Simulation summary

According to GGA-PBEsol, BaPbTi2O6 (P4mm, #99) (2/2 superlattice) has an E_onset (α = 10 μm⁻¹) of 3.030 eV, a reflectivity R(λ = 589 nm) of 23.71 %, a real part of the complex refractive index at 589 nm of 2.898, an absorption index k at 589 nm of 0.009, a real part of the complex refractive index at 193 nm of 2.205 and an absorption index k at 193 nm of 1.649.

According to r²SCAN, NaLaNiCuAs2 (P-6m2, #187) (2/2 superlattice) has a single-crystal elastic constant C33 of 53.59 GPa, a single-crystal elastic constant C44 of 29.18 GPa, a ν_VRH of 0.237, a longitudinal sound speed in the polycrystalline material of 4.171 km s⁻¹, an aggregate shear-wave velocity V_S of 2.448 km s⁻¹ and an elastic Debye temperature θ_D of 296.1 K.

At the r²SCAN level, Ca2SiGeO6 (Fm-3m, #225) (1/1 superlattice) (remark: doubtful) shows a m_h* (harmonic average over directions) of 0.912 m_e.

Experiment gives NbSe2 (R3m) a volume of 21.62 Å³/atom (diffraction). At the LDA level, 3R-niobium(IV) selenide shows a cell volume per atom of 21 Å³ per atom.

At the LDA level, NbVTe4 (P-3m1) (1 + 1 superlattice) shows a net spin moment of 0.1 μB/atom.

According to TM, RuRhCo (Pmm2) (remark: doubtful: it includes the strain energy of another functional's geometry) has an enthalpy of formation of 0.1 eV atom⁻¹.

At the r²SCAN level, MgAl2Se4 (P-42m, #111) (remark: doubtful) shows a m_h* (harmonic average over directions) of 0.886 m_e.

At the GGA-PBEsol level, Ni6CuAu (P2/c, #13) (2/2 superlattice) shows a cell volume per atom of 11 Å³ per atom.

According to PET-OMat-S (machine-learned potential), MnCoPt2 (P4/mmm, #123) (remark: not the ground state) has an enthalpy of formation of -0.3 eV atom⁻¹.

According to AM05, AuCuAgS2 (Pmmn, #59) (2/2 superlattice) (remark: doubtful: it includes the strain energy of another functional's geometry) has an enthalpy of formation of 0.0 eV atom⁻¹.

At the r2SCAN+rVV10 level, Sn2SeS (P-1, #2) (2/2 superlattice) shows a cell volume per atom of 26 Å³ per atom.

According to GGA-PBEsol, Fe6Al2N (P4/mmm, #123) has a N(E) within ~0.4 eV of E_F of 0.896 states/eV per atom, a spin polarization near the Fermi level of -25.13 % and a largest on-site spin moment of 2.207 μB.

According to r²SCAN, CsScCdS3 (Cmcm, #63) (remark: doubtful: two programs disagree under PBEsol) has a m_h* (harmonic average over directions) of 0.649 m_e.

According to GGA-PBEsol, Ba2Ca2SeSTe2 (Pm) (1 + 1 superlattice) has an enthalpy of formation of -1.9 eV atom⁻¹.

According to r²SCAN, HfVNi2Ge2 (Pmm2, #25) (1/1 superlattice) has a reflectivity R(λ = 589 nm) of 48.98 %, a real part of the complex refractive index at 589 nm of 3.375, a real part of the complex refractive index at 193 nm of 1.790 and an absorption index k at 193 nm of 2.209.

At the HSE level, Ti6HfAl (P-6m2, #187) (1/1 superlattice) shows a N(E) within ~0.4 eV of E_F of 0.588 states/eV per atom.